SnPt2S4Se2 (space group P3m1)
functional: HSE06+D3
lattice constant a: 3.619 Å
lattice constant c: 16.70 Å

Co4Al3Ge (space group Pmmm)
functional: DFT (r2SCAN)
lattice constant a: 2.854 Å
lattice constant b: 4.006 Å
lattice constant c: 8.005 Å

Sc2Zr3C4 (space group C2/m)
functional: DFT (r2SCAN)
lattice constant a: 11.09 Å
lattice constant b: 3.330 Å
lattice constant c: 8.248 Å

Nb3Rh (space group Pm-3n), rhodium-site nickel (NiRh), 1/8 substitution
functional: DFT (r2SCAN)
lattice constant a: 5.139 Å
mean distance from the doped site to its 12 nearest neighbours: 2.854 Å
change in volume per atom: -0.526 %

HfTi5N4 (space group P-1), C substituting for N (next to 1 Hf and 5 Ti), 1 in 12
functional: DFT (r2SCAN)
lattice constant a: 3.062 Å
lattice constant b: 6.135 Å
lattice constant c: 6.703 Å
mean distance from the doped site to its 6 nearest neighbours: 2.117 Å
change in volume per atom: 0.521 %

sulfur trioxide (space group P21/c)
functional: r2SCAN+rVV10
lattice constant a: 6.060 Å
lattice constant b: 4.029 Å
lattice constant c: 8.857 Å
β of the conventional cell: 110.0 °
expt.: a = 6.2, b = 4.06, c = 9.31 Å (X-ray diffraction, on the paper's own axes)

BaAg2HfSe4 (space group I222)
functional: DFT (r2SCAN)
lattice constant a: 6.881 Å
lattice constant b: 7.682 Å
lattice constant c: 8.601 Å
density: 6.191 g/cm³
mean distance to the nearest neighbour: 2.644 Å
shortest distance between two atoms: 2.518 Å

HgZn3S3Se (space group P3m1), Ag substituting for Hg (next to 4 S), 25% Ag
functional: DFT (r2SCAN)
lattice constant a: 3.916 Å
lattice constant c: 26.09 Å
mean distance from the doped site to its 4 nearest neighbours: 2.467 Å
change in volume per atom: -0.882 %

Ga3AlSb4 (space group C2221), Pb substituting for Al, 1 in 4
functional: DFT (r2SCAN)
lattice constant a: 12.39 Å
lattice constant b: 12.39 Å
lattice constant c: 6.198 Å
mean distance from the doped site to its 4 nearest neighbours: 2.928 Å
change in volume per atom: 2.605 %

gold(I) chloride (space group I41/amd), gold-site silver (AgAu), 1/16 substitution
functional: DFT (r2SCAN)
lattice constant a: 6.883 Å
lattice constant c: 8.665 Å
mean distance from the doped site to its 2 nearest neighbours: 2.401 Å
change in volume per atom: -0.353 %

W4Se3Te5 (space group Cm)
functional: r2SCAN+rVV10
lattice constant a: 28.55 Å
lattice constant b: 3.454 Å
lattice constant c: 5.977 Å
density: 9.258 g/cm³
mean distance to the nearest neighbour: 2.614 Å
β of the conventional cell: 101.5 °

Mg2Zn5FeSe4Te4 (space group P3m1), dopants far apart
functional: DFT (r2SCAN)
lattice constant a: 8.411 Å
lattice constant c: 13.98 Å
shortest distance between the two Fe atoms: 6.317 Å